Au₂Ni₂TeO₆ (C2/m)
functional: hybrid DFT (HSE06)
remark: not the ground state; doubtful
theoretical VBM–CBM gap: 0.9 eV

RhTi₇ (Fm3̄m)
functional: hybrid DFT (HSE06)
theoretical VBM–CBM gap: 0.0 eV

Ag₃BiO₄ (Amm2)
functional: HISS+SOC
theoretical VBM–CBM gap: 0.0 eV

MgSc₂S₄ (R3̄m), +5.4% shear strain between [11-20] and [1-100]
functional: MGGAC
theoretical VBM–CBM gap: 2.2 eV
expt.: unstrained MgSc2S4 (Fd-3m): band gap = 3.0 eV (powder, 300 K, optical)

Cs₃Rb₂AuBiSb (R3m)
functional: DFT (PBEsol)
theoretical VBM–CBM gap: 0.7 eV

Cu₃PS₄ (I4̄2m)
functional: rSCAN
theoretical VBM–CBM gap: 1.3 eV

Na₄Li₄HfSnO₈ (P1̄)
functional: M08-SO
theoretical VBM–CBM gap: 6.5 eV

LaPt₄In (Cmmm)
functional: WC
theoretical VBM–CBM gap: 0.0 eV